At the r²SCAN level, Sc3Pt3AlSi2 (space group No. 189) shows a V/N of 16.5 Å^3/atom.
At the r²SCAN level, Sr3Zn2Ga4 (space group No. 189) shows a calculated density of 4.92 g/cc, a formation energy with respect to competing phases of 21 meV/atom, an E_coh of 2.65 eV/atom and a DOS(E_F) of 0.62 per eV per atom.
At the r²SCAN+U+rVV10 level, rubidium nickel chloride (space group No. 221) shows a maximum atomic magnetic moment μ_max of 1.64 Bohr magnetons, a μ_0M of 0.00 T and an energy of the lowest non-ferromagnetic order relative to the ferromagnetic state of -137 meV per magnetic atom. In the lab, RbNiCl3 (P63/mmc) shows an ordered moment of 1.6 μB (for Ni, extrapolated to 0 K).
According to r²SCAN+D4, Li3MoBr6 (space group No. 157) has a V/N of 26.8 Å^3/atom.
According to r²SCAN, ThO(CN2) (space group No. 12) has a ΔH_f of -1.71 eV/atom.
According to r²SCAN+rVV10, ScH2(BH4) (space group No. 50) has a V/N of 7.1 Å^3/atom.
According to r²SCAN, La2MnAlO6 (space group No. 139) has a ΔH_f of -3.25 eV/atom.
According to r²SCAN, at 300 K with vibrations, zinc aluminate spinel has an equilibrium volume at room temperature (r2SCAN + phonons) of 9.52 Å^3/atom. Experiment gives it a volume of 9.44 Å³/atom (diffraction).